When Cs2TiCl6 in Fm-3m is calculated with TPSS (remark: doubtful), the m$_{h}$* (harmonic average over directions) is 2.160 mₑ.
We ran GGA-PBEsol on Ta3NbO10 in Amm2 (-3.6% biaxial strain in the (001) plane, other dimensions held) (remark: doubtful) and found that its m$_{h}$* (harmonic average over directions) is 1.698 mₑ.
We ran LAK on Ba$_{3}$HfO$_{9}$Ti$_{2}$ in Pmm2 (remark: doubtful) and found that its m$_{h}$* (harmonic average over directions) is 1.333 mₑ.
We ran GGA-PBE on magnesium metagermanate (MgGeO$_{3}$) in C2/m (remark: doubtful) and found that its m$_{h}$* (harmonic average over directions) is 7.601 mₑ.
When AlGa$_{2}$N$_{3}$ in P6$_{3}$mc (+3.38% [0001]/[11-20] shear strain) is calculated with PBE+D4, the m$_{h}$* (harmonic average over directions) is 0.545 mₑ.
When Sr3Hf2SnO9 in P-3m1 is calculated with GGA-PBEsol (remark: doubtful), the m$_{h}$* (harmonic average over directions) is 1.163 mₑ.
We ran MS2 on Ga2CS in R3m (+2% uniaxial strain along [0001]) and found that its m$_{h}$* (harmonic average over directions) is 0.283 mₑ, its strain energy is 2.149 meV/atom and its longitudinal stress in uniaxial tension (+) or compression (−) is 2.207 GPa.
When Ge5Si3 in Cm is calculated with GGA-PBEsol, the m$_{h}$* (harmonic average over directions) is 0.114 mₑ.
In experiments on CuBr (F-43m), the hole mass is 1.4 m_e. We ran r²SCAN on rock-salt copper monobromide and found that its m$_{h}$* (harmonic average over directions) is 0.700 mₑ, its polycrystalline shear modulus in the Voigt-Reuss-Hill approximation is 14.26 GPa, its Young's modulus (Voigt–Reuss–Hill average) is 39.62 GPa, its single-crystal elastic constant C11 is 75.78 GPa and its single-crystal elastic constant C12 is 51.28 GPa.
When CdTe$_{2}$Zn in P3m1 ((0001) plane strained biaxially by +1.6%) is calculated with r²SCAN, the m$_{h}$* (harmonic average over directions) is 0.275 mₑ.
We ran GGA-PBE on AlFe$_{2}$O$_{6}$Sc in R3 (remark: doubtful) and found that its m$_{h}$* (harmonic average over directions) is 2.821 mₑ.
We ran optB88-vdW on α-PbO2-type tin(IV) oxide in Pbcn (remark: doubtful) and found that its m$_{h}$* (harmonic average over directions) is 2.305 mₑ.
We ran GGA-PBEsol on BaHfO$_{9}$Si$_{3}$ in P-6c2 and found that its m$_{h}$* (harmonic average over directions) is 2.901 mₑ.
In the lab, BiFeO3 (R3c) shows an ordered moment of 3.9 μB (for Fe, give or take 0.2, including the spin that spreads onto neighbouring oxygen, at 5 K, by inelastic neutron scattering, on a single crystal). We ran LDA+U on tetragonal bismuth iron oxide (ε$_{biax}$ = +1.6% in the (001) plane, all other strains zero) and found that its m$_{h}$* (harmonic average over directions) is 2.337 mₑ and its maximum local spin moment is 3.994 μ_B.
We ran LAK on BrFMg in P6$_{3}$/mmc (uniaxially strained by +2.4% along [1-100]) and found that its m$_{h}$* (harmonic average over directions) is 1.584 mₑ, its strain energy is 0.213 meV/atom and its longitudinal stress in uniaxial tension (+) or compression (−) is 0.125 GPa.
When Mg$_{2}$O$_{6}$SnTi in Pmm2 is calculated with r²SCAN (remark: doubtful), the m$_{h}$* (harmonic average over directions) is 1.899 mₑ.
When MoS$_{4}$W in P-6m2 ((0001) plane strained biaxially by -3%) is calculated with PBE+D3(BJ), the m$_{h}$* (harmonic average over directions) is 0.838 mₑ, the strain energy is 30.99 meV/atom and the average in-plane stress (σ$_{xx}$ + σ$_{yy}$)/2 (tensile > 0) is -9.858 GPa.
When scandium orthoaluminate (ScAlO$_{3}$) in R32 (uniaxially strained by +2% along [0001]) is calculated with GGA-PBEsol (remark: doubtful), the m$_{h}$* (harmonic average over directions) is 1.721 mₑ.
We ran SCAN on AlGa$_{2}$InO$_{6}$ in R3 (remark: doubtful) and found that its m$_{h}$* (harmonic average over directions) is 1.678 mₑ.
When Al$_{2}$AsGa$_{2}$P$_{3}$ in Pm (uniaxially strained by -0.8% along [100]) is calculated with GGA-PBEsol, the m$_{h}$* (harmonic average over directions) is 0.302 mₑ, the strain energy is 0.702 meV/atom and the longitudinal stress in uniaxial tension (+) or compression (−) is -1.276 GPa.
When Ge$_{3}$O$_{8}$Ti in C2/m is calculated with GGA-PBE, the m$_{h}$* (harmonic average over directions) is 1.530 mₑ.
We ran r²SCAN+rVV10 on MoS$_{8}$W$_{3}$ in Imm2 ((010) plane strained biaxially by -2%) and found that its m$_{h}$* (harmonic average over directions) is 0.786 mₑ, its strain energy is 14.60 meV/atom and its average in-plane stress (σ$_{xx}$ + σ$_{yy}$)/2 (tensile > 0) is -6.591 GPa.
We ran DFT-LDA on MgO$_{2}$Sn in P4mm and found that its m$_{h}$* (harmonic average over directions) is 1.728 mₑ.
When S$_{7}$SeW$_{4}$ in Cm ((100) plane strained biaxially by -3.6%) is calculated with GFN1-xTB (tight binding) (remark: doubtful), the m$_{h}$* (harmonic average over directions) is 2.707 mₑ.
We ran DFT-LDA on CdO$_{6}$Sn$_{2}$Zn in R3 ((10-10) plane strained biaxially by +1.5%) (remark: doubtful) and found that its m$_{h}$* (harmonic average over directions) is 2.465 mₑ and its strain energy is 3.358 meV/atom.
We ran mBJ on InO$_{3}$Sc in R3c (lattice parameters set to ScBiO$_{3}$ values) (remark: doubtful) and found that its m$_{h}$* (harmonic average over directions) is 3.550 mₑ.
We ran mBJ on t-zirconium(IV) oxide (remark: doubtful) and found that its m$_{h}$* (harmonic average over directions) is 1.566 mₑ.
We ran r²SCAN on Mo$_{3}$Te$_{8}$W in Imm2 (remark: doubtful) and found that its m$_{h}$* (harmonic average over directions) is 1.322 mₑ.
When HgSe$_{2}$Te$_{2}$Zn$_{3}$ in Pmm2 (+1.5% [100] uniaxial strain, lateral dimensions fixed) is calculated with PBEsol+D3(BJ), the m$_{h}$* (harmonic average over directions) is 0.097 mₑ.
When KAlMo2O8 in P-3m1 is calculated with DFT-LDA (remark: doubtful), the m$_{h}$* (harmonic average over directions) is 2.606 mₑ.
When B-ditantalum pentoxide is calculated with GGA-PBEsol, the m$_{h}$* (harmonic average over directions) is 3.811 mₑ.
We ran GGA-PBE on In$_{3}$N$_{7}$Sc$_{4}$ in C2/m (uniaxially strained by -1% along [010]) and found that its m$_{h}$* (harmonic average over directions) is 0.477 mₑ, its strain energy is 0.910 meV/atom and its longitudinal stress in uniaxial tension (+) or compression (−) is -2.438 GPa.